Simulation summary

At the MACE-MPA-0 (machine-learned potential) level, RuCoSi$_4$ [R$\bar{3}$m, rhombohedral] shows an elastic constant C11 of 198.0 GPa, an elastic constant C12 of 142.7 GPa, an elastic constant C13 of 149.6 GPa, an elastic constant C33 of 218.7 GPa and an elastic constant C44 of 30.26 GPa. At the PBEsol level, B$_4$N$_3$P [Pmm2, orthorhombic] (+1.2% uniaxial strain along [010]) shows a longest distance from N to its first shell of neighbours of 1.665 Å and a mean transverse strain of -0.192 %. According to PBE, In$_4$PAs$_2$Sb [Pmm2, orthorhombic] has a lowest optical phonon at the zone centre (negative if imaginary) of 40.75 cm⁻¹. According to PBEsol, Zr$_2$NbN$_3$ [P$\bar{3}$m1, trigonal] (-2% biaxial strain in the (0001) plane) has a lattice constant a of 3.120 Å, a lattice constant c of 7.905 Å, a density of 7.911 g/cm³, a mean distance to the nearest neighbour of 2.223 Å, a shortest distance from Nb to its first shell of neighbours of 2.199 Å and a longest distance from Nb to its first shell of neighbours of 2.199 Å. According to PBEsol, TaN [P-62m] (+1% biaxial strain in the (0001) plane) has a strain normal to the (0001) plane of -0.458 %. At the PBEsol level, Ba2TiVS6 [P-3m1] shows a volume of 21 Å³/atom. At the SCAN level, NbWCO [Pmma] shows a computed band gap of 0.0 eV. According to r2SCAN, Tl2SrPbI6 [C2/m] (-1.5% biaxial strain in the (001) plane) has a longest distance from I to its first shell of neighbours of 3.636 Å and a strain normal to the (001) plane of 1.347 %. According to PBE, PbSnSe$_2$ [P4/mmm, tetragonal] has a bulk modulus of 48 GPa. At the PBE level, Hf$_3$ZrO$_8$ [P$\bar{4}$m2, tetragonal] (remark: doubtful) shows a hole mass (harmonic mean over directions) of 1.258 m_e. According to PBE, RuNiC [Fdd2, orthorhombic] has a volume of 11 Å³/atom. According to PBE, Ta$_5$TiC$_3$N$_3$ [Imm2, orthorhombic] (remark: doubtful: it includes the strain energy of another functional's geometry) has an energy of formation of -0.8 eV/atom. At the PBEsol level, InGaSeTe [Fmmm, orthorhombic] (+1.5% uniaxial strain along [010]) shows a longest distance from Ga to its first shell of neighbours of 2.647 Å. According to r2SCAN, Au (at 5 GPa) has a volume of 17 Å³/atom. When Au (Fm-3m) at ambient pressure is measured, the volume is 16.96 Å³/atom (diffraction). According to PBE, Pt$_3$Ni$_5$Si$_4$ [P3m1, trigonal] (remark: doubtful: it includes the strain energy of another functional's geometry) has an energy of formation of -0.5 eV/atom. According to PET-MAD-S 1.6 (machine-learned potential), AsGa4AlN6 [P3m1] (remark: without LO-TO splitting) has a top optical phonon of 720 cm-1. At the PET-MAD-S 1.6+D3(BJ) (machine-learned potential) level, Mo$_2$Se$_3$Te [Imm2, orthorhombic] shows a volume of 22 Å³/atom. At the LDA level, InBPAs [Ima2, orthorhombic] shows an energy of formation of 0.1 eV/atom. According to mBJ, HfSnO$_4$ [P$\bar{4}$m2, tetragonal] has a computed smallest direct gap of 3.235 eV. At the PBE level, GaScN$_2$ [P3m1, trigonal] (on the lattice of GaAlN2) shows a mean distance to the nearest neighbour of 1.912 Å and a mean distance from the Sc site to its 4 nearest neighbours of 1.976 Å. According to r2SCAN, Hf2SrBaO6 [No. 123] (under uniaxial strain of -1% in the [010] direction) has an energy relative to the unstrained cell of 1.149 meV/atom and a uniaxial stress, positive in tension of -2.576 GPa. At the HSE06@PBE level, AlGa$_3$P$_4$ [P$\bar{4}$3m, cubic] shows a computed band gap of 2.3 eV. At the r2SCAN level, YScIn$_2$N$_4$ [Pm, monoclinic] (+1.5% biaxial strain in the (001) plane) shows a hole mass (harmonic mean over directions) of 0.688 m_e, an energy relative to the unstrained cell of 6.914 meV/atom and a mean in-plane stress, positive in tension of 5.885 GPa. According to PET-OMat-S+D3(BJ) (machine-learned potential), beta-Si$_3$N$_4$ has an energy of formation of -1.3 eV/atom. Experimentally, it has a formation enthalpy of -828 kJ/mol (powder, 298.15 K, fluorine combustion calorimetry).